Calculated properties

With r2SCAN+U, we obtain for Ni₂FeO₃ (C2/c) a volume of 9.6 Å³/atom. With r2SCAN+rVV10, we obtain for Cu₃ZnO₄ (P-43n) a computed bandgap of 0.64 eV. Calculations on the (0001) surface plane of K₂NaAs (P6₃/mmc) with r2SCAN+rVV10 yield an ionisation energy of 2.06 eV. With r2SCAN+rVV10, we obtain for ZnSnO (Pm) a volume of 20.0 Å³/atom. Calculations on Ag3SbO3 (R3c) with r2SCAN+rVV10 yield a D_calc of 8.03 g/cm³, a decomposition energy ΔE_d (compound minus competing phases) of 204 meV atom⁻¹ and a crystal binding energy relative to isolated atoms of 3.63 eV per atom. Calculations on Ga4SnO8 (C2/m) (no spin) with r2SCAN+rVV10 yield a D_calc of 5.86 g/cm³ and a crystal binding energy relative to isolated atoms of 5.04 eV per atom. With r2SCAN meta-GGA, we obtain for Zr₅C₃ (P2₁/m) a D_calc of 6.25 g/cm³, a crystal binding energy relative to isolated atoms of 7.22 eV per atom and an electronic DOS g(E_F) of 0.429 per eV per atom. With r2SCAN meta-GGA, we obtain for AlTi₂N₃ (P6₃mc) an E_form of -1.71 eV per atom. With r2SCAN meta-GGA, we obtain for SrAg₂SnO₄ (P-1) a D_calc of 6.17 g/cm³, a decomposition energy ΔE_d (compound minus competing phases) of 54 meV atom⁻¹ and a crystal binding energy relative to isolated atoms of 4.32 eV per atom. With r2SCAN meta-GGA, we obtain for InGa3O6 (R3) a D_calc of 6.74 g/cm³, a decomposition energy ΔE_d (compound minus competing phases) of 44 meV atom⁻¹ and a crystal binding energy relative to isolated atoms of 4.78 eV per atom. Calculations on Zr₆SnSi₂ (Pnnm) with r2SCAN meta-GGA yield a volume of 21.5 Å³/atom. With r2SCAN+U, we obtain for Fe2Ti8O19 (P-1) an E_form of -3.00 eV per atom. Calculations on W₇Si₃ (P4/nmm) with r2SCAN meta-GGA yield a volume of 14.8 Å³/atom. Calculations on MgCuZn₃ (Cm) with r2SCAN meta-GGA yield a net magnetization of 0.00 μ_B/atom. Calculations on NiTeO₄ (P-42₁m) with r2SCAN+U yield a bulk modulus B_0 of 178 GPa. With r2SCAN meta-GGA, we obtain for HfCrAs (Pnma) a net magnetization of 0.00 μ_B/atom. With r2SCAN meta-GGA, we obtain for BaCuGaP2 (P21/c) a computed minimum direct band gap of 0.50 eV. With r2SCAN meta-GGA, we obtain for ScRe₂CoB₃ (Cmcm) a D_calc of 11.61 g/cm³, a crystal binding energy relative to isolated atoms of 6.47 eV per atom and an electronic DOS g(E_F) of 0.281 per eV per atom. With r2SCAN meta-GGA, we obtain for Y₂TiN₂ (C2) a largest site-resolved magnetic moment of 0.06 Bohr magnetons, a saturation magnetisation μ_0M_s of 0.01 T and a magnitude of the spin polarization at the Fermi level of 2 %. Calculations on Ir₂MnSn (P4/mmm) with r2SCAN meta-GGA yield a D_calc of 14.97 g/cm³, a decomposition energy ΔE_d (compound minus competing phases) of 63 meV atom⁻¹, a crystal binding energy relative to isolated atoms of 5.48 eV per atom and an electronic DOS g(E_F) of 0.33 per eV per atom. With r2SCAN meta-GGA, we obtain for the (311) surface plane of VCrMn₄Co₆B₆ (Pmm2) a γ_surf of 2.79 J/m2. Calculations on Eu₂MoO₄ (Pbca) with r2SCAN+U yield a shear modulus μ of 54 GPa and a Young modulus of 143 GPa. Calculations on TiRu₃B₂ (Cm) with r2SCAN meta-GGA yield a volume of 11.4 Å³/atom. Calculations on Cs3RbPb2SnSi (Cc) with r2SCAN+rVV10 yield an E_form of -0.29 eV per atom. Calculations on FePtTe3 (Pc) with r2SCAN meta-GGA yield a shear modulus μ of 15 GPa and a Young modulus of 38 GPa. Experimentally, CaMnBi2 (P4/nmm) has an ordered moment of 3.73 μB (for Mn, at 10 K, by neutron diffraction, on a powder). Calculations on CaMnBi₂ (P4/nmm) with r2SCAN meta-GGA yield a largest site-resolved magnetic moment of 4.26 Bohr magnetons, a saturation magnetisation μ_0M_s of 0.00 T, a magnitude of the spin polarization at the Fermi level of 0.00 % and an energy of the lowest non-ferromagnetic order relative to the ferromagnetic state of -258 meV per magnetic atom. With r2SCAN meta-GGA, we obtain for Ti₂AuGa (I4/mmm) (nonmagnetic calculation) a D_calc of 9.35 g/cm³, a crystal binding energy relative to isolated atoms of 4.38 eV per atom and an electronic DOS g(E_F) of 1.019 per eV per atom. Calculations on Hf(CO₃)₂ (I-42d) with r2SCAN+rVV10 yield a net magnetization of 0.00 μ_B/atom. Calculations on the (20-25) surface plane of NaBiAlOsO₆ (R3) with r2SCAN meta-GGA (remark: may be polar) yield a γ_surf of 1.19 J/m2. With r2SCAN meta-GGA, we obtain for Li₃Ba₃BeB₂₃ (P4mm) a D_calc of 3.61 g/cm³, a crystal binding energy relative to isolated atoms of 5.59 eV per atom and an electronic DOS g(E_F) of 0.125 per eV per atom. With r2SCAN+U, we obtain for Ni3VO5 (P2/m) an E_form of -1.62 eV per atom. With HSE06 hybrid DFT, we obtain for SrTcO₃ (Cmc2₁) a computed bandgap of 2.75 eV.